DFT results

| Compound | Space group | Case | Method | Remark | Result | measured |
|---|---|---|---|---|---|---|
| CaNi2O4Sb2Se2 | I4/mmm | uniaxially strained by +2.4% along [110] | OFR2 | - | DOS within ~0.4 eV of E_F 0.470 states/eV per atom | - |
| CuIn6NiPd4 | I4/mmm | - | SevenNet-0 (machine-learned potential) | - | E_form -0.4 eV atom⁻¹ | - |
| Pb2SiO4 | Pnma | - | SCAN | - | hole effective mass m_h* harmonically averaged over directions 1.569 m_e | - |
| Al11Ti5 | P4mm | uniaxially strained by +3.6% along [110] | DFT-r2SCAN | - | volume per atom 16 Å³/atom | - |
| GdGePt3 | P4mm | - | DFT-PBEsol | - | DOS within ~0.2 eV of E_F 0.459 states/eV per atom; spin polarization near E_F -8.36 %; Hill shear modulus 55.37 GPa; Hill-averaged Young's modulus 146.0 GPa; elastic modulus C11 216.6 GPa; elastic modulus C12 102.3 GPa | - |
| Al5Bi3P2 | Imm2 | - | DFT-r2SCAN | - | E_form -0.2 eV atom⁻¹ | - |
| F6NO2V | Cmmm | at a pressure of 0.5 GPa | DFT (LDA) | doubtful: it relaxed to a cell whose proportions differ from the given one's by over 8% | volume per atom 10 Å³/atom | - |
| LaO6RuSr2 | P-1 | - | DFT-PBEsol | - | magnetization M 0.3 μB per atom | - |
| GaMnNiPt | F-43m | - | DFT (LDA) | doubtful: it includes the strain energy of another functional's geometry | E_form -0.3 eV atom⁻¹ | - |
| HfO6TaZr | I4mm | - | MACE-MPA-0 (machine-learned potential) | - | min. optical phonon freq. at Γ (imag. as negative) 59.63 1/cm | - |
| NaLiZrF6 | P312 | - | DFT-PBEsol | doubtful | electron effective mass 5.71 m_e | - |
| Fe2O9Sr3Ti | P4/mmm | under uniaxial strain of +1.6% in the [110] direction, other dimensions fixed | DFT-HSE06 | - | largest atomic spin magnetic moment 3.710 Bohr magnetons | - |
| Sn4S2SeTe | R3m | - | AM05 | - | calculated band gap 0.3 eV | - |
| Al3AsN3Sb | Cm | - | DFT-HSE06 | - | E_form -0.7 eV atom⁻¹ | - |
| CdSe | Fm-3m | - | OFR2 | - | volume per atom 22 Å³/atom | CdSe (P63mc): volume = 28.05 Å³/atom (diffraction) |
| Al2LaO6Y | Imm2 | - | vdW-DF-cx | - | electron effective mass 0.78 m_e | - |
| BMn2 | Fddd | [001], [100] shear strain component = +3.6% | DFT-r2SCAN | - | mean nearest-neighbor separation 2.094 Å; distance from manganese to the closest atom in its first coordination shell 2.104 Å; maximum distance from Mn to its first-shell neighbors 2.697 Å | - |
| AgCuPdS4 | Imma | at a pressure of 6 GPa | PET-MAD-S 1.6 (machine-learned potential) | doubtful: it relaxed to a cell whose proportions differ from the given one's by over 8% | volume per atom 18 Å³/atom | - |
| P2YbZn2 | P-3m1 | - | mBEEF | - | volume per atom 19 Å³/atom | volume = 19.02 Å³/atom (diffraction) |
| C6H28N6S6Si2 | P-1 | - | DFT-PBEsol | without LO-TO splitting | highest-frequency Γ mode without LO–TO splitting 3269 1/cm | - |
| Ca2BiSbO6 | R-3 | - | PBEsol+D3 | - | calculated E_g^dir 2.577 eV | - |
| B4Fe | Pnnm | +1.5% (001) biaxial strain | PET-OMat-S (machine-learned potential) | - | strain-induced change in total energy 5.779 meV atom⁻¹; mean in-plane stress (negative in compression) 8.259 GPa | - |
| MnNi4Te6Zr | Pm | - | rev-vdW-DF2 | - | calculated band gap 0.0 eV | - |
| alpha-GeSe | - | at a pressure of 2 GPa | r2SCAN+rVV10 | - | bulk elastic modulus 41 GPa | GeSe (Pnma) at ambient pressure: bulk modulus = 37.9 GPa |